Computed values

Crystal; Space group; Case; Method; Remark; Result; observed
CrMnP2; P63/mmc; at the lattice parameters of MnWP2; PBEsol+DMFT; -; "max. long-lived d moment (PM state) 1.895 Bohr magnetons; maximum short-time (τ = 0) d-shell moment 2.558 Bohr magnetons; quasiparticle mass renormalization 3.775"; -
monoclinic benzene (C6H6); P21/c; external pressure of 1.5 GPa; LDA; -; average electron effective mass 1.03 mₑ; -
Ge2STe; R3m; -; optB88-vdW; -; average volume per atom 25.7 Å³/atom; -
LiMg8Pd2Pt4Zn; P2/m; -; r²SCAN; -; formation energy per atom -0.72 eV/atom; -
Al2MgP2; P63/mmc; at the lattice parameters of MgIn2P2; r²SCAN; -; "average nearest-neighbour interatomic distance 2.587 Å; average Al-site bond length (4 nearest neighbors) 2.563 Å"; -
N; Immm; -; DD-r2SCANH; -; computed lowest direct band-gap energy E_dir 14.92 eV; N2 (Pa-3): optical gap = 8.5 eV (film, 6 K, VUV absorption)
Fe3MnN4; P-43m; -; GGA-PBEsol; doubtful: two programs disagree under PBEsol; formation energy per atom -0.26 eV/atom; -
V5IrSi2; P-4m2; -; WC; -; electronic density of states near the Fermi level (within about 0.2 eV) 0.670 states/eV per atom; -
S6TiV2; P-31m; -; LDA; doubtful: it includes the strain energy of another functional's geometry; formation energy per atom -1.15 eV/atom; -
MgIn2SnN4; I-42m; -; r²SCAN; -; Debye temperature derived from elastic moduli 427.6 K; -
FSmTe; P4/nmm; -; SevenNet-l3i5 (machine-learned potential); -; formation energy per atom -2.61 eV/atom; -
Hf3SSe7Zr; Cm; -; rev-vdW-DF2; -; average volume per atom 24.6 Å³/atom; -
Nb17O47; P2/m; on the lattice of W17O47; r²SCAN; -; electronic density of states near the Fermi level (within about 0.4 eV) 0.475 states/eV per atom; -
C4H10Cl2N10Zn; C2/c; external pressure of 12 GPa; r2SCAN+rVV10; -; "maximum distance from Zn to its first-shell neighbors 1.942 Å; volume strain εV -24.22 %"; -
C8H20AsLiO4; C2/c; external pressure of 9 GPa; SevenNet-l3i5+D3(BJ) (machine-learned potential); "doubtful: it relaxed to a cell whose proportions differ from the given one's by over 8%; without LO-TO splitting"; highest phonon wavenumber at q = 0 (without LO–TO splitting) 3239 cm⁻¹; -
AlNbRu2; P4/mmm; (100) biaxial strain, ε = -0.5%; AM05; -; "electronic density of states near the Fermi level (within about 0.2 eV) 0.304 states/eV per atom; average band velocity magnitude at EF 4.599 10⁵ m/s; strain energy 1.187 meV atom⁻¹; mean biaxial stress (tension positive) -2.303 GPa"; -